monoclinic C3 Hf1 N1 Ti3 (P21/m); r²SCAN; volume: 10.6 Å³/atom
Ba16Ru3O20 (Immm); r²SCAN; volume: 19.2 Å³/atom
monoclinic Hf1 O3 Tl2 (P21/m); r²SCAN; volume: 20.9 Å³/atom
double perovskite La2MgZrO6; HSE06; volume: 13.2 Å³/atom
triclinic At1 Ca23 O48 W7 Y1 (P-1); r2SCANh; volume: 12.9 Å³/atom
clinopyroxene CaZnGe2O6; r²SCAN; volume: 11.9 Å³/atom; vs experiment: volume 12.01 Å³/atom (298 K, diffraction)
orthorhombic B1 Sb1 Ta2 (Cmcm); r²SCAN; volume: 15.9 Å³/atom
hexagonal Ru3 W1 (P63/mmc); r²SCAN; volume: 14.0 Å³/atom